Simulation summary

Calculations on the (100) surface of CuSbTe (space group Pnma) (12.8 Å film) with HSEsol yield a computed lowest direct band-gap energy E_dir of 0.726 eV.
Calculations on BaMgF4 (space group Cmcm, no. 63) with HISS+SOC yield a computed lowest direct band-gap energy E_dir of 10.35 eV. In experiments on BaMgF4 (Cmc21), the optical gap is 9.5 eV (absorption onset from transmission and excitation spectra).
With HISS, we obtain for the (010) surface of CuAlSSe (space group Cc) (3.8 Å film) a computed lowest direct band-gap energy E_dir of 4.200 eV.
With MS1, we obtain for a (010)-cut slab of ordered Mg0.5Cd0.5S (about 13 Å thick, with zinc in place of the outermost magnesium) a computed lowest direct band-gap energy E_dir of 0.610 eV.
Calculations on the (010) SrSn5Te6 surface (space group C2/m, no. 12) (t_film = 20.2 Å) with DFT (r2SCAN) yield a computed lowest direct band-gap energy E_dir of 0.555 eV.
Calculations on FrInO2 (space group I-42d, no. 122) with HISS yield a computed lowest direct band-gap energy E_dir of 3.908 eV.
With hybrid DFT (HSE06), we obtain for the (001) surface of AgF3 (space group Pnma) (8.4 Å film) (remark: doubtful) a computed lowest direct band-gap energy E_dir of 0.582 eV.
With rSCAN, we obtain for the (100) Sb2OS2 surface (space group Cmc21, no. 36) (t_film = 7.7 Å) (remark: doubtful: the cells may differ in a second way, such as a distortion that only some of them made, so their differences needn't come from the stated change) a computed lowest direct band-gap energy E_dir of 1.542 eV.
Calculations on the (10-10) ZnCN2 surface (space group R-3m, no. 166) (t_film = 9.3 Å) with hybrid DFT (HSE06) yield a computed lowest direct band-gap energy E_dir of 2.290 eV.
Calculations on the (11-20) SrAg2Te2 surface (space group P-3m1, no. 164) (t_film = 9.3 Å) with HISS yield a computed lowest direct band-gap energy E_dir of 2.298 eV.
Calculations on the (010) BaPbHgO2Br2 surface (space group Cm, no. 8) (t_film = 8.2 Å) with hybrid DFT (HSE06) yield a computed lowest direct band-gap energy E_dir of 3.945 eV.
With hybrid DFT (HSE06), we obtain for the (11-20) surface of Cd2HgSe2Te (space group P3m1) (6.6 Å film) a computed lowest direct band-gap energy E_dir of 1.986 eV.